AuGeP [R3m] by DFT (PBEsol) => lowest optical-branch frequency at the BZ center (negative for an imaginary mode) 80.30 cm^-1
Sr2CdAu [Amm2, no. 38] by DFT (PBEsol) => cell volume per atom 31.0 Å3/atom
ordered Ga0.4Al0.6P [Cm, no. 8] by r2SCAN meta-GGA => cell volume per atom 20.4 Å3/atom
Rb2HI [P4/mmm, no. 123] by DFT (PBEsol) => compression modulus 11 GPa
zinc-blende GaP [F-43m] by GFN1-xTB (tight binding) => cell volume per atom 22.5 Å3/atom; vs lab value: volume = 20.24 Å³/atom (diffraction)
Mg2Sc3AlO8 [R-3m, no. 166] by OFR2 => alloy formation enthalpy from the Fd-3m parent compounds MgAl2O4 and MgSc2O4 37.78 meV atom⁻¹
NaLiSrBr4 [Cm, no. 8], at 2 GPa by HSE06 hybrid DFT => cell length a 14.63 Å, length of lattice vector b 4.421 Å, lattice parameter c 6.587 Å, density ρ 3.609 g/cm³, avg. NN distance rNN 2.658 Å, shortest Na–X distance (X in the first shell) 2.725 Å
BiTeS [C2/m, no. 12], +3.6% uniaxial strain along [010], other dimensions held by DFT-LDA => uniaxial stress σ (positive in tension) 2.034 GPa
iron distannide [Fmmm, no. 69] by v2-sregTM => mean density of states in a window of roughly ±0.4 eV centred on EF 0.406 states/eV per atom, largest atomic spin magnetic moment 1.796 μ_B; vs lab value: FeSn2 (C16 (CuAl2 type), I4/mcm): ordered moment = 1.64 μB (for Fe, 5 K)
NaScO2 [P6_3/mmc, no. 194] by MACE-MPA-0 (machine-learned potential) => cell volume per atom 12.3 Å3/atom; vs lab value: NaScO2 (R-3m): volume = 11.77 Å³/atom (diffraction)
Mg2Si2P3Bi [C2, no. 5] by r²SCAN+SOC => calculated E_gap 1.01 eV
Cu2HgSiSe4 [I-42m, no. 121] by DFT-LDA => cell volume per atom 21.5 Å3/atom
CaIrO3-type magnesium metasilicate by DSH => calculated minimum direct band gap 8.665 eV; vs lab value: MgSiO3 (enstatite, Pbca): band gap = 8.8 eV (300 K, normal-incidence specular reflectance)
SrMgTe2 [R-3m, no. 166] by PET-OMAD-S (machine-learned potential) => formation energy per atom -1.26 eV/atom
LaRhF6 [R-3, no. 148] by DFT (PBEsol) => compression modulus 4 GPa
Cs3Ta2BiO9 [P-3m1] by vdW-DF-C09 => calculated minimum direct band gap 0.584 eV